Measurements on CaF2 (Fm-3m) find a = 5.46 Å (cubic). vdW-DF3-opt2 gives cubic CaF2 a lattice parameter a of 5.442 angstrom.

When CuInSe2 (I-42d) is measured, a = 5.77, c = 11.54 Å (chalcopyrite). rev-vdW-DF2 gives alpha-CuInSe2 a lattice parameter a of 5.832 angstrom and a cell length c of 11.743 angstrom.

When LaScO3 (Pnma) is measured, a = 5.791, b = 8.095, c = 5.68 Å (diffraction, on the paper's own axes). MS2 gives orthorhombic LaScO3 a lattice parameter a of 5.776 angstrom, a b of 8.085 angstrom and a cell length c of 5.659 angstrom.

In the lab, ZrAu2 (I4/mmm) shows a = 3.53 Å (MoSi2 type). LAK predicts that ZrAu2 (space group I4/mmm) has a lattice parameter a of 3.628 angstrom and a cell length c of 9.025 angstrom.

Experiment gives Ba3P3O10Cl (Pca21) a = 14.277, b = 5.597, c = 14.159 Å (293 K, diffraction, on the paper's own axes). PBE+D3 predicts that Ba3P3O10Cl (space group Pca21, orthorhombic) has a lattice parameter a of 14.266 angstrom, a b of 5.596 angstrom and a cell length c of 14.232 angstrom.

optB88-vdW predicts that Pr3Ga3Ge2O10S3 (space group P-62c, hexagonal) has a lattice parameter a of 10.151 angstrom and a cell length c of 7.432 angstrom.

In experiments on CrH (P63/mmc), a = 2.719, c = 4.433 Å (powder, 8 K, neutron diffraction). PBE0 predicts that hexagonal CrH has a lattice parameter a of 2.923 angstrom and a cell length c of 4.742 angstrom.

As measured, VNi3 (I4/mmm) has a = 3.542, c = 7.173 Å (D022). vdW-DF-cx predicts that D022 VNi3 (space group I4/mmm) has a lattice parameter a of 3.486 angstrom and a cell length c of 7.125 angstrom.

Measurements on Mo3Ga (Pm-3n) find a = 4.943 Å (β-W type). r2SCAN+rVV10 predicts that A15 Mo3Ga has a lattice parameter a of 4.927 angstrom.

In the lab, FePd3 (Pm-3m) shows a = 3.851 Å (cP4, L1_2 type). HSE predicts that L12 FePd3 has a lattice parameter a of 3.869 angstrom.

As measured, LiOH (P4/nmm) has a = 3.56, c = 4.34 Å (tetragonal). vdW-DF-cx gives LiOH (space group P4/nmm, tetragonal) a lattice parameter a of 3.568 angstrom and a cell length c of 4.321 angstrom.

In experiments on Ti5Si3 (P63/mcm), a = 7.444, c = 5.143 Å (hexagonal). OFR2 predicts that hexagonal Ti5Si3 has a lattice parameter a of 7.416 angstrom and a cell length c of 5.086 angstrom.